Compound & Space group & System & Functional & Average volume per atom [Å³ per atom] & observed \\
\hline
C1 Ge4 Sn3 & P3m1, #156 & under 6 GPa & r2SCAN+D3(BJ) & 22.0 & - \\
intermetallic Pd$_{2}$Ag$_{2}$Ga & Fmmm, #69 & - & r²SCAN & 15.6 & - \\
Ta$_{2}$NbMo$_{3}$C$_{3}$ (tantalum niobium molybdenum carbide) & P3m1, #156 & - & LDA & 12.7 & - \\
PtRuNi$_{2}$Si$_{2}$ (platinum ruthenium nickel silicide) & P4mm, #99 & - & GGA-PBEsol & 12.2 & - \\
Cd1 Se3 Te1 Zn3 & R3m, #160 & - & revTPSS & 25.2 & - \\
Mg1 Se2 Te2 Zn3 & P3m1, #156 & - & GGA-PBEsol & 26.2 & - \\
L21 Co$_{2}$MnGa & - & -0.8% axial strain in the [110] direction & GGA-PBEsol & 11.1 & - \\
elpasolite Cs$_{2}$KAlF$_{6}$ & - & - & GGA-PBEsol & 17.2 & - \\
intermetallic W$_{7}$Ag & C2/m, #12 & - & GFN1-xTB (tight binding) & 17.3 & - \\
Al2 As1 P1 & R-3m, #166 & (0001)-plane biaxial strain: +1.6% & revTPSS & 17.3 & - \\
Al$_{2}$Se$_{5}$ (aluminum selenide) & C2/m, #12 & - & rVV10 & 25.7 & - \\
perovskite lanthanum lutetium oxide & - & - & GGA-PBEsol & 14.4 & - \\
F2 La1 Lu3 N2 Se2 & Cm, #8 & - & PET-MAD-S 1.6 (machine-learned potential) & 18.9 & - \\
titanium orthosilicate & F-43m, #216 & (001)-plane biaxial strain: +3% & r²SCAN & 20.8 & - \\
intermetallic CuInBi & P6$_{3}$mc, #186 & - & vdW-DF3-opt2 & 23.8 & - \\
Se4 Te1 Ti1 & C2/m, #12 & - & rVV10 & 25.8 & - \\
Ti$_{2}$TaC$_{2}$ (titanium tantalum carbide) & C2/c, #15 & - & GGA-PBEsol & 12.2 & - \\
InClBr2 & P1 & - & rVV10 & 30.2 & - \\
chalcostibite CuSbS2 & Pnma & at 4 GPa & BEEF-vdW & 20.4 & CuSbS2 (Pnma) at ambient pressure: volume = 20.69 Å³/atom (diffraction) \\
K2NiF4-type Rb2MgF4 & I4/mmm & +3% uniaxial strain along [100] & r²SCAN & 16.4 & - \\
Cs$_{3}$RbCu$_{2}$As$_{2}$ (cesium rubidium copper arsenide) & Pm, #6 & - & GGA-PBEsol & 32.4 & - \\
As1 Ca2 P1 S6 & R3, #146 & (0001)-plane biaxial strain: +0.5% & HSE06+D3 & 25.3 & - \\
Cu1 Fr5 O2 Te1 & P4/mmm, #123 & (110)-plane biaxial strain: -3% & r2SCAN+D3(BJ)-ATM & 38.4 & - \\
Pb$_{2}$MgSnS$_{4}$ (lead magnesium tin sulfide) & Pmm2, #25 & - & PET-MAD-S 1.6 (machine-learned potential) & 24.2 & - \\
Ca1 Mg2 Se3 Te3 Y3 & Cm, #8 & - & GGA-PBEsol & 25.1 & - \\
Bi2 Br1 I1 Se2 & Pm, #6 & +0.8% axial strain in the [001] direction & r2SCAN+D4 & 34.3 & - \\
MnCo2Pt & P4/mmm & - & SevenNet-l3i5 (machine-learned potential) & 12.6 & - \\
NaYO2 & P63/mmc & - & BEEF-vdW & 14.4 & NaYO2 (C2/c): volume = 13.62 Å³/atom (diffraction) \\
Al2 Au2 S1 Se3 & P1, #1 & - & r²SCAN & 21.2 & - \\
Pb3 S1 Te2 & P-3m1, #164 & - & PET-OMat-S (machine-learned potential) & 32.4 & - \\
intermetallic CoCuIn$_{3}$ & P3m1, #156 & (11-20)-plane biaxial strain: +2% & r²SCAN & 18.5 & - \\
As1 Cd1 In1 S1 & R3m, #160 & -1.5% axial strain in the [0001] direction & MACE-MPA-0 (machine-learned potential) & 27.9 & - \\